first-order quasi-harmonic phonons in HSE06 (with r2SCAN's k-mesh correction) predicts that ytterbium dibromide (Pbcn, #60) has a V(300 K) from first-order QHA with HSE06 of 34.78 Å³ per atom and a proportion of the positive thermal expansion contribution cancelled by negative-Grüneisen phonons at room temperature in HSE06 of 10 %. In the lab, YbBr2 (Pnnm) shows a volume of 33.46 Å³/atom (diffraction). r²SCAN predicts that a (100) slab of La₃In₅O₁₂ (Ia-3d, #230) (remark: may be polar) has a specific surface energy of 1.30 J/m². r2SCAN+U gives Fe2O(PO4) (C2/c) a volume of 11.2 Å³ per atom. In experiments on it, the volume is 11.10 Å³/atom (diffraction). HSE06 gives Sr3Al2O6 (P1) a calculated energy band gap of 4.70 eV. Experimentally, Sr3Al2O6 (Pa-3) has a band gap of 6.3 eV. r²SCAN gives Cu3Au-type MnPt₃ a net spin moment of 1.14 Bohr magnetons per atom. In experiments on it, the saturation moment per atom is 1.03 μB (Cu3Au type, 77 K). PBEsol predicts that Zr₄SiC₃ (P6₃/mmc, #194) has a ρ(300 K) of 24.8 micro-ohm cm. HSE06 gives CaBi₂Se₄ (R-3m, #166) a calculated direct band gap of 1.50 eV and a bandgap calculated with spin–orbit coupling (SOC) of 0.80 eV. r²SCAN gives Na2ZnSnO4 (Pc) a ρ of 4.20 g/cc, a signed distance to the hull of all other phases (positive above) of 122 meV atom⁻¹ and a cohesive energy of 4.01 eV/atom. derived from AMSET without the carriers' screening of phonons (r2SCAN's bands fitted to HSE06's, with spin-orbit coupling), and from the phonons' Boltzmann equation (r2SCAN) gives LaGaSe₂ (Pm, #6) a peak n-type ZT at 900 K with the lattice thermal conductivity scaled from 300 K of 0.6911. r²SCAN gives the (0001) surface of SrMnTeO6 (P312) a specific surface energy of 1.04 J/m². strained cells' stresses (r2SCAN) gives beryllium diphosphide (C2/c, #15) a longitudinal modulus M passed to AMSET of 198 GPa. HSE06, of the electrons alone, at long wavelengths predicts that monoclinic SrBiO₃ has a birefringence of 0.051 and an index of refraction (n) of 2.385.